{"formula": "trirutile ZnTa2O6", "experiment": "ZnTa2O6 (Pbcn): static permittivity 38 (ceramic, microwave frequency)", "xc": "HSEsol", "total (electronic + ionic) dielectric constant": 35.4}
{"formula": "BiCuOSe", "sg": "P4/nmm, tetragonal", "xc": "rev-vdW-DF2", "volume per atom [Å³/atom]": 17.4}
{"formula": "zircon (ZrSiO4)", "experiment": "a = 6.607 Å (zircon, X-ray diffraction)", "xc": "BEEF-vdW", "unit cell dimension a [Å]": 6.681, "unit-cell parameter c [Å]": 6.038}
{"formula": "BiO(IO3)", "sg": "Pca21", "xc": "r²SCAN0", "calculated Eg (direct) [eV]": 5.10}
{"formula": "rock-salt RbI", "sg": "Fm-3m, cubic", "experiment": "electronic permittivity 2.6", "xc": "revPBE", "optical dielectric constant": 2.53}
{"formula": "grossular (Ca3Al2Si3O12)", "xc": "r²SCAN0", "optical dielectric constant": 2.88}
{"formula": "wolframite-type MnWO4", "experiment": "refractive index 2.22 (huebnerite, at 589 nm), size of the birefringence 0.13 (hübnerite, single crystal, at 589 nm)", "xc": "HSE06", "remark": "of the electrons alone, at long wavelengths", "n": 2.14, "optical anisotropy Δn": 0.144}
{"formula": "monoclinic KClO3", "experiment": "formation enthalpy -95.1 kcal/mol (single crystal, 298 K)", "xc": "r2SCAN", "formation enthalpy [eV/atom]": -0.80}
{"formula": "Mn3B4", "sg": "Immm, orthorhombic", "xc": "MS2", "magnetic moment per atom [μB per atom]": 0.89}
{"formula": "beta-AgI", "sg": "P63mc", "case": "on the r2SCAN+rVV10 structure", "experiment": "band gap 2.8 eV", "xc": "HSE06", "calculated band gap Eg [eV]": 2.53}
{"formula": "CsSCN", "sg": "Pnma, orthorhombic", "xc": "r²SCAN0", "calculated Eg (direct) [eV]": 6.53}
{"formula": "Cu3SbSe3", "sg": "Pnma, orthorhombic", "experiment": "volume 20.70 Å³/atom (diffraction)", "xc": "BLYP", "volume per atom [Å³/atom]": 23.6}
{"formula": "NaCl-type LiBr", "case": "based on the r2SCAN crystal structure", "experiment": "band gap 7.6 eV (rock salt, mostly low-temperature values)", "xc": "mTASK", "calculated band gap Eg [eV]": 9.14}
{"formula": "fluorite UO2", "experiment": "formation enthalpy -270 kcal/mol (298 K)", "xc": "LDA", "formation enthalpy [eV/atom]": -3.52}
{"formula": "LiBaF3", "sg": "Pm-3m, cubic", "case": "based on the r2SCAN crystal structure", "experiment": "band gap 9.8 eV", "xc": "G0W0 from r²SCAN", "calculated band gap Eg [eV]": 10.87}
{"formula": "L12 FePt3", "experiment": "formation enthalpy -82.78 kJ/mol (high-temperature direct synthesis calorimetry)", "xc": "vdW-DF-cx", "formation enthalpy [eV/atom]": -0.20}